Calculated properties

Calculations on BiSF (space group P63mc) with PET-MAD-S 1.6+D3(BJ) (machine-learned potential) yield an E_form of -1.42 eV atom⁻¹. Calculations on the (110) facet of Rb2NaRuF6 (space group Fm-3m) (12.0 Å thick film) with BEEF-vdW yield an electronic density of states near the Fermi level (within about 0.2 eV) of 0.561 states/eV per atom, a spin polarization around the Fermi energy of -99.49 % and a maximum local spin moment of 0.889 μB. Calculations on the (010) facet of ordered Mg0.2Zn0.8O (space group Immm) (8.5 Å thick film) with DFT (LDA) yield an E_vac − E_CBM of 4.05 eV. When Mg0.2Zn0.8O (P63mc) is measured, the electron affinity is 3.7 eV (film, UPS and UV-vis Tauc gap). Calculations on La2IrRhB2N2 (space group P-4m2) with DFT-PBEsol yield an electronic density of states near the Fermi level (within about 0.2 eV) of 0.234 states/eV per atom, a modulus of rigidity (Hill average) of 77.66 GPa, an aggregate Young's modulus Y (VRH) of 205.0 GPa, a c11 of 259.8 GPa, a c12 of 154.3 GPa and a c13 of 139.6 GPa. With DFT-HSE06, we obtain for KBrF6 (space group R-3m) a calculated width of the largest electronic gap close to E_F of 5.248 eV and a calculated energy of the lowest unoccupied state relative to the highest occupied state of 5.248 eV. Calculations on a (100) film of CuFeSb (about 8 Å thick, with Mn for the outermost Cu) with DFT-HSE06 yield a net magnetization of 1.65 μB/atom. With AM05, we obtain for lithium at the zinc position (next to 4 Se) in ordered Hg0.5Zn0.5Se0.5Te0.5 (space group P-4m2) (1 out of 8) (remark: doubtful: it includes the strain energy of another functional's geometry) an energy of substitution of -0.65 eV. With DFT-HSE06, we obtain for the (10-10) facet of Ru5Rh (space group R32) (5.4 Å thick film) an electron work function of 4.56 eV. With DFT-r2SCAN, we obtain for CoFePdNi (space group P2/m) an electronic density of states near the Fermi level (within about 0.4 eV) of 0.653 states/eV per atom, a spin polarization around the Fermi energy of -61.66 % and a maximum local spin moment of 3.188 μB. With HSE12s, we obtain for ScRu2RhGa4 (space group R-3m) an electronic density of states near the Fermi level (within about 0.4 eV) of 0.234 states/eV per atom. With DFT-r2SCAN, we obtain for the (11-20) facet of CoPt (space group R3m) (4.0 Å thick film) a net magnetization of 1.33 μB/atom. With DFT-r2SCAN, we obtain for Au substituting for Ag in Pt3Ag (space group P-6m2) (1 in 9) an energy of substitution of 0.11 eV. Calculations on HfZrMnFe (space group F-43m) with DFT-r2SCAN yield an electronic density of states near the Fermi level (within about 0.4 eV) of 0.925 states/eV per atom and a maximum local spin moment of 0.004 μB. With SCAN+rVV10, we obtain for the (110) facet of WIr2Al (space group P4/mmm) (6.0 Å thick film) an electron work function of 5.10 eV. With DFT-PBEsol, we obtain for BaCa2Zn11 (space group Immm) a theoretical density of 6.040 g cm⁻³, a mean nearest-neighbor separation of 2.686 angstrom, an a-axis lattice constant of 4.428 angstrom, a lattice parameter b of 8.772 angstrom, a unit-cell edge length c of 13.26 angstrom and an avg. distance from Ca to its 17 NNs of 3.195 angstrom. With DFT-PBEsol, we obtain for HfTiAg2 (space group P4mm) an atomic volume of 17.6 Å³/atom. Calculations on Al5GaAsP5 (space group R3) with DFT-r2SCAN yield an atomic volume of 20.8 Å³/atom. With PBEsol+D3, we obtain for antimony at the tin position in SnGe11 (space group R3) (1 out of 4) an electronic density of states near the Fermi level (within about 0.4 eV) of 0.168 states/eV per atom. Calculations on the (100) facet of Gd2CoAl4Ge2 (space group I4/mmm) (4.1 Å thick film) with HSE12s yield an electron work function of 3.74 eV. Calculations on the (11-20) facet of CoPdNi4 (space group P3m1) (5.1 Å thick film) with DFT-PBEsol yield a mean nearest-neighbor separation of 2.376 angstrom, a film thickness measured between the outermost atomic centers of 4.213 angstrom and a separation of the closest pair of atoms of 2.316 angstrom. Calculations on a (100) thin film of BaNi2Si (roughly 10 Å in thickness, outermost Ba sites occupied by Ca) with HISS+SOC yield an electronic density of states near the Fermi level (within about 0.2 eV) of 0.276 states/eV per atom. With DFT-r2SCAN, we obtain for phosphorus at the oxygen position (site 4 of 6) in In2CrMnO6 (space group P1) (1 out of 18) a calculated width of the largest electronic gap close to E_F of 0.592 eV and a calculated energy of the lowest unoccupied state relative to the highest occupied state of 0.592 eV. With rVV10, we obtain for Mo substituting for Se in trigonal Se (space group P3121) (3.7% Mo) (remark: doubtful: the moment doesn't fit the electron count, so bands are partly filled on this k-mesh) a total spin moment m_s of the cell of 1 μB and a maximum local spin moment of 0.830 μB. Calculations on Zn substituting for Pt (site 2 of 2) in Pt3Si (space group Pnma) (1 in 24) with DFT-PBEsol yield an energy of substitution of 0.40 eV.